hexagonal KSrCO3F (P-6m2, no. 187), -0.75% axial strain in the [0001] direction
functional: PBEsol
volume: 15.8 Å³/atom
experimental value: unstrained KSrCO3F (P-6m2): volume 16.07 Å³/atom (293 K, diffraction)

CaCu5-type SrCu5 (P6/mmm)
functional: vdW-DF-cx
remark: doubtful: it includes the strain energy of another functional's geometry
formation energy: -0.06 eV/atom

monoclinic ZrNbRu2Si2 (Pm, no. 6), +2% axial strain in the [100] direction
functional: PBE
lattice constant a: 6.737 Å
lattice constant b: 3.695 Å
lattice constant c: 11.23 Å
density: 7.881 g/cm³
mean distance to the nearest neighbour: 2.552 Å
shortest distance from Nb to its first shell of neighbours: 2.652 Å

FeTeS (Pmn21), +2.25% shear strain between [001] and [100]
functional: PET-OMat-S+D3(BJ) (machine-learned potential)
lowest optical phonon at the zone centre (negative if imaginary): 129.2 cm⁻¹